PBE+U predicts that Al$_{3}$IrEu$_{2}$ in P6$_{3}$/mmc has an E$_{f}$ of -0.5 eV/atom. PET-MAD-S 1.6 (machine-learned potential) gives Mg3WS6 in Fm-3m an E$_{f}$ of -0.5 eV/atom. LAK gives Bi$_{2}$MnTe$_{4}$ in R$\bar{3}$m (remark: doubtful: it includes the strain energy of another functional's geometry) an E$_{f}$ of -0.2 eV/atom. PBE+D3(BJ) predicts that SnTiS$_{4}$ in P$\bar{3}$m1 has an E$_{f}$ of -0.9 eV/atom. GGA-PBEsol gives RuLiN in P6$_{3}$mc an E$_{f}$ of -0.2 eV/atom. PBE+D3 gives Ag$_{2}$FBr in P4/nmm an E$_{f}$ of -0.8 eV/atom. LDA predicts that SnZnO$_{3}$ in R32 (remark: doubtful: it includes the strain energy of another functional's geometry) has an E$_{f}$ of -1.8 eV/atom. GGA-PBE predicts that SnVSe$_{4}$ in P$\bar{3}$m1 (remark: doubtful: it includes the strain energy of another functional's geometry) has an E$_{f}$ of -0.4 eV/atom. GGA-PBEsol gives Al4SbAs3 in P3m1 an E$_{f}$ of -0.3 eV/atom. PET-OMat-S+D3(BJ) (machine-learned potential) gives Sn$_{3}$SSe$_{5}$ in P3m1 an E$_{f}$ of -0.4 eV/atom. LDA predicts that ZnGeS2 in #166 has an E$_{f}$ of -0.5 eV/atom. GGA-PBEsol gives Al$_{2}$TiLaO$_{6}$ in P4/mmm (remark: doubtful: it includes the strain energy of another functional's geometry) an E$_{f}$ of -2.9 eV/atom. GGA-PBEsol predicts that BiIn$_{3}$Pd$_{8}$ in P$\bar{6}$m2 (remark: doubtful: it includes the strain energy of another functional's geometry) has an E$_{f}$ of -0.4 eV/atom. r²SCAN gives Ti$_{2}$SrPbO$_{6}$ in P4mm (remark: doubtful: it includes the strain energy of another functional's geometry) an E$_{f}$ of -3.0 eV/atom. Experiment gives NbKO3 (orthorhombic perovskite, Amm2) a formation enthalpy of -1336 kJ/mol (powder, 298 K, oxide melt solution calorimetry with thermochemical cycle). GGA-PBE gives rhombohedral NbKO$_{3}$ an E$_{f}$ of -2.5 eV/atom. r2SCAN+rVV10 gives TaWS2Se2 in P3m1 (remark: doubtful: it includes the strain energy of another functional's geometry) an E$_{f}$ of -0.9 eV/atom. PET-OMat-S (machine-learned potential) predicts that CuNiTe2 in R-3m has an E$_{f}$ of 0.0 eV/atom. GGA-PBE gives Ba2ScTaO6 in Pmm2 an E$_{f}$ of -3.1 eV/atom. SevenNet-l3i5 (machine-learned potential) predicts that NbInBa$_{2}$O$_{6}$ in P4/mmm has an E$_{f}$ of -2.5 eV/atom. PBE+U gives Na2Ni2F7 in Imma an E$_{f}$ of -2.5 eV/atom. r²SCAN predicts that Zr2GeSiO8 in I-4 has an E$_{f}$ of -3.1 eV/atom. LAK gives Al$_{2}$BiLa$_{3}$O$_{9}$ in P4/mmm (remark: doubtful: it includes the strain energy of another functional's geometry) an E$_{f}$ of -2.9 eV/atom. rSCAN gives TaWC$_{2}$ in P4/mmm an E$_{f}$ of -0.3 eV/atom. LDA gives ordered AlTe$_{0.5}$Se$_{0.25}$S$_{0.25}$ in P3m1 (remark: doubtful: it includes the strain energy of another functional's geometry) an E$_{f}$ of -0.5 eV/atom. GGA-PBEsol gives NbCrO$_{4}$ in Cmcm (remark: doubtful: it includes the strain energy of another functional's geometry) an E$_{f}$ of -2.4 eV/atom. GGA-PBE gives ordered ZnSe$_{0.5}$Te$_{0.5}$ in P3m1 an E$_{f}$ of -0.6 eV/atom. PBE+D3(BJ) gives BiTaBr8 in P2/m an E$_{f}$ of -1.0 eV/atom. revPBE+D3(BJ) gives Ga$_{3}$PAs$_{2}$ in I$\bar{4}$m2 (remark: doubtful: it includes the strain energy of another functional's geometry) an E$_{f}$ of -0.3 eV/atom. GGA-PBE gives Mn$_{3}$VO$_{8}$ in C2/m (remark: doubtful) an E$_{f}$ of -1.9 eV/atom. LDA gives Cu$_{2}$ZnCa$_{3}$O$_{6}$ in P2/m an E$_{f}$ of -2.3 eV/atom. RPBE predicts that ordered Sc$_{0.5}$In$_{0.5}$N in P4/mmm has an E$_{f}$ of -0.6 eV/atom. GGA-PBE predicts that MoHfO$_{5}$ in I4mm has an E$_{f}$ of -2.4 eV/atom.